DFT results

Q: What does GGA-PBEsol give for Zn4Te3S [No. 9] (P1 configuration, 42% heteroatomic pairs)?
A: The D_calc is 5.522 g/cm3, the average nearest-neighbor distance is 2.473 Å, the unit-cell parameter a is 8.292 Å, the lattice constant b is 14.39 Å, the cell length c is 7.978 Å and the β (conventional cell) is 121.3 deg.

Task: estimate the PBE0@PBE result for β-trisilicon tetranitride.
Answer: calculated band gap 6.49 eV
When Si3N4 (amorphous) is measured, the band gap is 5.0 eV (298 K).

Q: What does r²SCAN give for cubic CaTiO3 [Pm-3m]?
A: The νH is 0.251, the isotropic aggregate VP is 9.413 km s⁻¹, the vt (polycrystal) is 5.430 km s⁻¹ and the θD^el is 796.8 K.
Measurements on CaTiO3 (Pnma) find a Debye temperature of 750 K (calorimetric, from low-temperature heat capacity). Measurements on CaTiO3 (orthorhombic, Pnma) find a transverse speed of sound of 5.07 km/s (polycrystal). Measurements on CaTiO3 (perovskite, Pnma) find a Poisson's ratio of 0.25 and a longitudinal speed of sound of 8.84 km/s (isotropic aggregate).

Task: estimate the HSE result for a two-dimensional crystal of CuGaBr4 (biaxial in-plane strain ε = +4%).
Answer: ionization potential (IP) 6.33 eV

Task: estimate the MS2 result for Sc2AlN3 [No. 71] (+0.5% (001) biaxial strain).
Answer: volume 10.6 A^3/atom

Task: estimate the GGA-PBEsol result for B2 ZrRu [No. 221].
Answer: volume 16.9 A^3/atom
In experiments on it, the volume is 17.21 Å³/atom (diffraction).

Task: estimate the MACE-MPA-0 (machine-learned potential) result for M'-yttrium orthotantalate [No. 13] (+0.8% (001) biaxial strain).
Answer: strain energy per atom 1.043 meV/atom and average in-plane stress (tensile positive) 1.602 GPa

Task: estimate the AM05 result for dinickel germanide [No. 194].
Answer: volume 11.4 A^3/atom

Q: What does PET-MAD-S 1.6 (machine-learned potential) give for ScZrH4 [No. 166]?
A: The K0 is 89 GPa.

Q: What does HSE06@PBE give for InGaO3 [No. 155]?
A: The calculated minimum vertical band gap is 3.348 eV.
Experiment gives InGaO3 (β-Ga2O3 type, C2/m) a band gap of 3.3 eV (approximate).

Q: What does GGA-PBE give for BaCaFeNbO6 [No. 216] (in the SrCaFeNbO6 lattice)?
A: The average nearest-neighbor distance is 2.149 Å and the average distance from the Ba site to its 12 nearest neighbors is 2.816 Å.

Task: estimate the r²SCAN result for LiAlTi2O6 [No. 25] (under 6 GPa pressure) (remark: doubtful).
Answer: me* 4.09 m₀

Q: What does GGA-PBE give for PdNiSi [No. 216] (remark: without LO-TO splitting)?
A: The highest phonon wavenumber at q = 0 (without LO–TO splitting) is 278 1/cm.

Q: What does r²SCAN give for SnSi2Ge3 [Cm] (Imm2 order)?
A: The volume is 23.5 A^3/atom.

Task: estimate the GGA-PBEsol result for Cd4SSeTe2 [No. 156] ([0001] axis strained uniaxially by +2%).
Answer: unit-cell parameter a 4.376 Å, cell length c 14.68 Å, D_calc 5.565 g/cm3, average nearest-neighbor distance 2.667 Å, smallest first-neighbour distance of cadmium 2.534 Å and longest Cd bond length in the first coordination shell 2.834 Å

Task: estimate the DFT-LDA result for nickel disilicide [No. 139].
Answer: N(E) within ~0.2 eV of EF 0.517 states/eV per atom, mean carrier speed at the Fermi energy 6.409 10⁵ m/s and relative energy (fluorite-type polymorph taken as zero) 404.6 meV/atom